Formula & Symmetry & Case & experimental value & Method & Remark & Result \\
\hline
triclinic Cu8SnSi3S12 & P1 & - & - & B3LYP & - & calculated band gap 1.89 eV \\
cubic CdO & Pm-3m & - & CdO (Fm-3m): volume 12.95 Å³/atom (diffraction) & hybrid DFT (HSE06) & - & volume 12.0 Å³ per atom \\
trigonal CaHf2N3 & P-3m1 & - & - & DFT (r2SCAN) & - & shear modulus 157 GPa; Young's modulus E 377 GPa \\
orthorhombic K2SnTe3 & Cmce & - & volume 36.01 Å³/atom (170 K, diffraction) & r2SCAN+rVV10 & - & volume 35.7 Å³ per atom \\
(1-10) triclinic Bi17In6SbO36 surface & P1 & - & - & DFT (r2SCAN) & - & surface energy σ 0.37 J m-2 \\
cubic Ti3AlO & Pm-3m & - & - & DFT (r2SCAN) & - & theoretical density 4.47 g/cm3; energy relative to the most stable decomposition products 85 meV per atom; E_coh per atom 5.40 eV/atom; density of states at the Fermi energy 0.99 per eV per atom \\
Cd7ZnTe8 & F-43m & interstitial Fe & - & r2SCAN+rVV10 & with one Cd atom pushed out of its site, may include the filling of a band, with the framework broken & interstitial iron binding energy -2.80 eV \\
monoclinic PbBi2NiO6 & P21/c & - & - & r2SCAN+rVV10 & - & net magnetization 0.00 Bohr magnetons per atom \\
monoclinic Y5W2O12 & C2/m & - & - & r2SCAN+rVV10 & - & bulk modulus 177 GPa \\
(100) face-centered cubic Al surface & - & - & Al (Fm-3m): mean surface energy 1.1 J/m² (300 K, approximate) & r2SCAN+rVV10 & - & surface energy σ 1.24 J m-2 \\
(201) monoclinic W3Al2GeSi3 surface & C2 & - & - & the study of adsorption in HSE06+D4 (starting from r2SCAN's structures) & - & oxygen adsorption energy E_ads at the HSE06-D4 level -1.29 eV \\
Y2PS & R-3m & (10-17) surface & - & DFT (r2SCAN) & - & surface energy σ 1.07 J m-2 \\
(11-21) barium tetragermanate-type BaSi4O9 surface & P321 & - & - & DFT (r2SCAN) & - & surface energy σ 1.17 J m-2 \\
(201) tetragonal AcSnO surface & P4/nmm & - & - & DFT (r2SCAN) & - & work function Φ 2.81 eV \\
monoclinic CuMg17Zn9O27 & Cm & - & - & hybrid DFT (HSE06) & - & calculated band gap 3.26 eV \\
triclinic Li7NbO6 & P1 & - & - & hybrid DFT (HSE06) & - & calculated E_g (direct) 5.72 eV; calculated E_g^SOC 5.50 eV; theoretical density 3.17 g/cm3; energy relative to the most stable decomposition products 20 meV per atom \\